{"formula": "AuSnBi", "sg": "R-3m, No. 166", "xc": "HSE06", "remark": "doubtful: it includes the strain energy of another functional's geometry", "E_f [eV per atom]": 0.04}
{"formula": "Li2SiSe3", "sg": "Cc, No. 9", "xc": "rVV10", "remark": "doubtful: it includes the strain energy of another functional's geometry", "E_f [eV per atom]": -0.86}
{"formula": "Nb2MoO6", "sg": "P-31m", "xc": "r2SCAN", "E_f [eV per atom]": -2.44}
{"formula": "C2H9N5O7", "sg": "P-1, No. 2", "xc": "rVV10", "E_f [eV per atom]": -0.31}
{"formula": "NbNi3", "sg": "R-3m, No. 166", "observed": "NbNi3 (Pmmn): formation enthalpy -0.3296 eV/atom (powder, calorimetry)", "xc": "PBEsol", "E_f [eV per atom]": -0.29}
{"formula": "V2P", "sg": "Pnma", "xc": "HSE06", "remark": "doubtful: it includes the strain energy of another functional's geometry", "E_f [eV per atom]": -0.97}
{"formula": "BaCa3Se4", "sg": "I4/mmm", "xc": "r2SCAN", "E_f [eV per atom]": -2.26}
{"formula": "Ca3Fe2O5F2", "sg": "I4/mmm, No. 139", "xc": "WC", "remark": "doubtful: it includes the strain energy of another functional's geometry", "E_f [eV per atom]": -2.70}
{"formula": "CdMnSi", "sg": "P4/nmm", "xc": "r2SCAN", "E_f [eV per atom]": 0.01}
{"formula": "Hf2O3", "sg": "C2/m, No. 12", "xc": "r2SCAN", "E_f [eV per atom]": -3.03}
{"formula": "TaMo2BC", "sg": "Pmc2_1, No. 26", "xc": "HSE06", "remark": "doubtful: it includes the strain energy of another functional's geometry", "E_f [eV per atom]": -0.11}
{"formula": "CdCrRh2", "sg": "P4/mmm, No. 123", "xc": "PBEsol", "E_f [eV per atom]": -0.10}
{"formula": "Nb3CrC3", "sg": "R3m", "xc": "PBEsol", "E_f [eV per atom]": -0.53}
{"formula": "TaFeIrNi", "sg": "Pmmm", "xc": "vdW-DF-C09", "remark": "doubtful: it includes the strain energy of another functional's geometry", "E_f [eV per atom]": -0.41}
{"formula": "Ta2Co8NiGa", "sg": "P3m1, No. 156", "xc": "TM", "remark": "doubtful: it includes the strain energy of another functional's geometry", "E_f [eV per atom]": -0.09}
{"formula": "La2SeO5", "sg": "Aem2, No. 39", "xc": "r2SCAN+rVV10", "remark": "doubtful: it includes the strain energy of another functional's geometry", "E_f [eV per atom]": -2.79}
{"formula": "Zr2TiSn2Se10", "sg": "P3m1", "xc": "PET-MAD-S 1.6+D3(BJ) (machine-learned potential)", "E_f [eV per atom]": -1.05}
{"formula": "Cu2CdSiTe4", "sg": "Aem2, No. 39", "xc": "PET-OMat-S+D3(BJ) (machine-learned potential)", "E_f [eV per atom]": -0.08}
{"formula": "NbMoRuNi", "sg": "F-43m, No. 216", "xc": "HSE06", "remark": "doubtful: it includes the strain energy of another functional's geometry", "E_f [eV per atom]": 0.15}
{"formula": "Cu3Bi", "sg": "Pmmn, No. 59", "xc": "PET-OMat-S (machine-learned potential)", "E_f [eV per atom]": 0.14}
{"formula": "ScAg2AsS4", "sg": "P2/m", "xc": "r2SCAN", "E_f [eV per atom]": -0.74}
{"formula": "Ge6H12N3OP", "sg": "R3m", "xc": "r2SCAN+D3(BJ)", "E_f [eV per atom]": -0.02}
{"formula": "BaSr2PdO5", "sg": "Immm, No. 71", "xc": "vdW-DF", "remark": "doubtful: it includes the strain energy of another functional's geometry", "E_f [eV per atom]": -2.38}
{"formula": "ordered Si0.75Ge0.25O2", "sg": "I-42m, No. 121", "xc": "LDA", "remark": "doubtful: it includes the strain energy of another functional's geometry", "E_f [eV per atom]": -2.56}
{"formula": "RaZn2P2", "sg": "P-3m1", "xc": "PBEsol", "E_f [eV per atom]": -0.58}
{"formula": "AlGaS3", "sg": "Pmm2, No. 25", "xc": "r2SCAN", "E_f [eV per atom]": -1.05}
{"formula": "Zr5Se8", "sg": "R-3m, No. 166", "xc": "r2SCAN", "E_f [eV per atom]": -1.59}
{"formula": "ZrPt2S2Se4", "sg": "Cm, No. 8", "xc": "r2SCAN+D3(BJ)", "E_f [eV per atom]": -0.84}
{"formula": "HfMo3C2N2", "sg": "C2/m, No. 12", "xc": "MS-PBEl", "remark": "doubtful: it includes the strain energy of another functional's geometry", "E_f [eV per atom]": -0.33}
{"formula": "NaGaGeO4", "sg": "I-4, No. 82", "xc": "HSE06", "remark": "doubtful: it includes the strain energy of another functional's geometry", "E_f [eV per atom]": -1.92}
{"formula": "CaCrF5", "sg": "Immm, No. 71", "xc": "SCAN+rVV10", "remark": "doubtful: it includes the strain energy of another functional's geometry", "E_f [eV per atom]": -3.61}
{"formula": "NbWS3Se", "sg": "P3m1", "xc": "PBEsol", "remark": "doubtful: it includes the strain energy of another functional's geometry", "E_f [eV per atom]": -0.95}